First-principles data

Compound & Symmetry & Case & Method & Remark & Result & expt. \\
\hline
trigonal Au$_2$CaBaP$_2$ & P$\bar{3}$m1, no. 164 & - & DFT-r2SCAN & - & mean atomic volume 23.1 A^3/atom & - \\
Sr2ScAgO4 & P4/mmm & - & MACE-MPA-0+D3(BJ) (machine-learned potential) & - & mean atomic volume 17.1 A^3/atom & - \\
trigonal ordered In$_{0.25}$Al$_{0.75}$Sb & P3m1, no. 156 & +3% biaxial strain in the (11-20) plane & PBE0 & - & wavenumber of the lowest-lying optical phonon at the Brillouin zone centre (negative if imaginary) 37.49 cm^-1 & - \\
monoclinic ordered Ba$_{0.5}$Ca$_{0.5}$N$_2$ & C2, no. 5 & -1% biaxial strain in the (001) plane & DFT-HSE06 & - & mean atomic volume 15.5 A^3/atom & - \\
RuAl2 & Fddd & +0.5% biaxial strain in the (100) plane & DFT-PBEsol & - & wavenumber of the lowest-lying optical phonon at the Brillouin zone centre (negative if imaginary) 133.1 cm^-1 & - \\
Ag2CdI4 & I-42m & -2.4% biaxial strain in the (100) plane & DFT-r2SCAN & - & static k value 6.4 & - \\
cubic Ag$_4$PtNb & F$\bar{4}$3m, no. 216 & - & DFT-PBEsol & without LO-TO splitting & highest phonon wavenumber at q = 0 (without LO–TO splitting) 340 cm^-1 & - \\
Cu4SSeTe2 & P3m1, No. 156 & (10-10)-plane biaxial strain: +2% & r2SCAN+rVV10+SOC & - & calculated band gap E$_g$ 0.00 eV & - \\
rhombohedral ordered Sn$_{0.4}$Si$_{0.4}$Ge$_{0.2}$ & R3m, no. 160 & -0.8% uniaxial strain along [0001] & GFN1-xTB (tight binding) & - & total energy per atom referenced to zero strain 0.434 meV per atom; uniaxial stress (tension positive) -0.729 GPa & - \\
tetragonal CuAuV$_2$ & P4mm, no. 99 & - & SOGGA11 & - & DOS near E$_F$ (about ±0.2 eV) 1.416 states/eV per atom; avg. Fermi velocity v$_F$ 1.971 10⁵ m/s; ħω_p (directional average) 3.957 eV; bare in-plane plasma frequency ω$_p$,ab 4.264 eV; ω$_p$ ∥ c 3.257 eV; direction-averaged ρλ 8.434 10⁻¹⁶ Ω m² & - \\
Cd2SSe4TeZn4 & #1 & - & DFT-PBEsol & doubtful & orientationally averaged electronic relative permittivity ε$_r$,∞ 7.779; isotropically averaged refractive index n(λ → ∞) 2.789 & - \\
Nb2VMoC4 & R3m & - & DFT-PBEsol & - & wavenumber of the lowest-lying optical phonon at the Brillouin zone centre (negative if imaginary) 76.31 cm^-1 & - \\
tetragonal ruthenium dioxide & P4$_2$/mnm, no. 136 & - & AM05 & - & DOS near E$_F$ (about ±0.4 eV) 0.708 states/eV per atom & - \\
monoclinic InBiS$_3$ & P2$_1$/m, no. 11 & - & DD-r2SCANH & - & calculated band gap E$_g$ 2.10 eV & InBiS3 (Pnma): band gap 1.3 eV (film, 500 nm, optical absorption) \\
monoclinic Cd$_2$Sn$_2$As$_2$BiSb & C2, no. 5 & - & DFT-HSE06 & - & enthalpy of mixing ΔH$_{mix}$ from the I212121 end members CdSnAsSb and CdSnAsBi 0.653 meV per atom & - \\
monoclinic BAl$_2$N$_3$ & Cc, no. 9 & - & DFT-HSE06 & - & calculated E$_g$^dir 4.575 eV & - \\
hexagonal BiBaLi & P$\bar{6}$m2, no. 187 & - & AM05 & without LO-TO splitting & highest phonon wavenumber at q = 0 (without LO–TO splitting) 330 cm^-1 & - \\
SrClBr & R-3m & on the lattice of BaClBr & SevenNet-0 (machine-learned potential) & - & wavenumber of the lowest-lying optical phonon at the Brillouin zone centre (negative if imaginary) 38.45 cm^-1 & - \\
trigonal Al$_4$P$_2$AsSb & P3m1, no. 156 & - & PET-OMat-S (machine-learned potential) & - & wavenumber of the lowest-lying optical phonon at the Brillouin zone centre (negative if imaginary) 49.96 cm^-1; directionally averaged lattice thermal conductivity κ$_L$ at room temperature 24.20 W/(m·K); lattice thermal conductivity perpendicular to the c axis at room temperature 29.51 W/(m·K); c-axis phonon thermal conductivity κ$_{ph}$ at room temperature 13.56 W/(m·K); lattice thermal conductivity (κ$_{xx}$ + κ$_{yy}$ + κ$_{zz}$)/3 at room temperature with one isotope per element 24.36 W/(m·K) & - \\
rhombohedral cadmium cyanamide & R$\bar{3}$m, no. 166 & -0.75% uniaxial strain along [11-20] & DFT-PBEsol & - & mean atomic volume 13.0 A^3/atom & unstrained CdCN2 (R-3m): volume 13.10 Å³/atom (diffraction) \\
monoclinic Ag$_2$Au$_3$ & C2/m, no. 12 & at 4 GPa & DFT-PBEsol & - & mean atomic volume 16.4 A^3/atom & - \\
cubic ZnCuMgAu & F$\bar{4}$3m, no. 216 & - & MS2 & - & E$_f$ -0.23 eV per atom & - \\
Ta4ZnGeC2 & P-6m2 & on the lattice of V4ZnGeC2 & DFT-r2SCAN & - & DOS near E$_F$ (about ±0.2 eV) 0.420 states/eV per atom & - \\
CaPtCu4 & P-6m2 & - & HISS+SOC & - & DOS near E$_F$ (about ±0.2 eV) 0.258 states/eV per atom & - \\